formula  space group  case  functional  result  lab value
IrAl  P3m1, No. 156  neutral Ir monovacancy (site 2 of 4), -3% biaxial (0001) strain, 32-atom supercell, Al-rich conditions  PET-OMAD-S (machine-learned potential)  E_form 0.7 eV  -
ScSbSe2Te  R3m, No. 160  nanosheet, 2-layer  PBE+D3(BJ)  energy of cleavage 0.6 J m-2  -
rutile-type ZrO2 (0 0 1) surface  P42/mnm, No. 136  thickness t = 8.1 Å  GGA-PBEsol  calculated lowest direct band-gap energy E_dir 3.051 eV  bulk ZrO2 (monoclinic, P21/c): smallest direct gap = 5.3 eV (electron energy loss spectroscopy)
CaIrO3  Cmcm, No. 63  neutral O monovacancy (4-fold site), 30-atom simulation cell, with respect to the elemental phases  SevenNet-0 (machine-learned potential)  E_form 3.1 eV  -
TaVF (0 1 0) surface  Cm, No. 8  thickness t = 6.1 Å  GGA-PBEsol  DOS within ~0.2 eV of EF 0.793 states/eV per atom  -
ThTe2I2  C2/m, No. 12  nanosheet, 2-layer  r2SCAN+D3(BJ)  avg. NN distance rNN 2.993 Å; vertical height h between the lowest and highest atoms 12.26 Å; mean interlayer distance 7.312 Å  -
MgH2O2  -  Li substituting for Mg in a sheet, 1 in 7  WC  work function φ 4.4 eV  -
InGaNAs  P3m1  -  PET-OMat-S (machine-learned potential)  C44 21.09 GPa; Hill-averaged Poisson ratio 0.306; Vickers hardness (empirical model) 5.337 GPa; polycrystalline longitudinal sound velocity 4.679 km s⁻¹; aggregate shear-wave velocity VS 2.474 km s⁻¹; elastic-constant Debye temperature TD 305.1 K  -
TiGeSi  P21/c, No. 14  -  GGA-PBEsol  calculated energy gap 0.0 eV  -
SnO2 (0 1 0) surface  Pbca, No. 61  thickness t = 14.5 Å  PBE+D3  calculated lowest direct band-gap energy E_dir 1.440 eV  bulk SnO2 (tetragonal, P42/mnm): band gap = 3.6 eV
TiWAl6  C2/m  -  MACE-MPA-0 (machine-learned potential)  compression modulus 148 GPa  -
Pt  -  (001) film, about 10 Å thick  GGA-PBE  lattice parameter a 2.805 Å; avg. NN distance rNN 2.775 Å; vertical height h between the lowest and highest atoms 7.804 Å  -